First-principles data

| Compound | Space group | System | Functional | Remark | Result | experiment |
|---|---|---|---|---|---|---|
| alpha-AlF3 | R-3c | - | PBEsol | - | low-frequency dielectric constant 4.8 | static permittivity 6 |
| ε-HfH<sub>2</sub> | #139 | - | PET-OMAD-S (machine-learned potential) | - | elastic modulus C<sub>44</sub> 37.97 GPa; polycrystalline Poisson's ratio ν (Hill average) 0.407; longitudinal wave speed c<sub>L</sub> in a polycrystal 4.077 km/s; v<sub>t</sub> (polycrystal) 1.616 km/s; elastic Debye temperature θ<sub>D</sub> 267.2 K | - |
| rock salt SrTe | - | - | PBEsol | - | computed energy gap 1.53 eV | smallest direct gap 3.6 eV (optical spectroscopy) |
| tetragonal ordered AlSb<sub>0.5</sub>P<sub>0.5</sub> | #115 | - | PBEsol | - | shear modulus (VRH average) 36.05 GPa; VRH-averaged elastic modulus E 91.81 GPa; frequency of the highest optical mode at Γ in the computed cell 384.6 1/cm; mixing enthalpy with respect to F-43m AlSb and F-43m AlP 68.67 meV atom⁻¹; polycrystalline Poisson's ratio ν (Hill average) 0.273; longitudinal wave speed c<sub>L</sub> in a polycrystal 5.738 km/s | - |
| B2 AuZn | - | - | LDA | without LO-TO splitting | top zone-centre optical mode 151 1/cm | - |
| zinc-blende GaP | F-43m | - | PBEsol | - | volume 20.1 Å^3/atom | volume 20.24 Å³/atom (diffraction) |
| trigonal ordered ZnS<sub>0.5</sub>Se<sub>0.5</sub> | #156 | -1% (0001) biaxial strain | revPBE+D3(BJ) | - | computed energy gap 1.70 eV | - |
| Ga2AlN3 | P3m1 | - | HSE06@PBE | - | computed lowest direct bandgap 3.631 eV | Ga2AlN3 (alloy, P63mc): band gap 4.09 eV (film, photoluminescence peak) |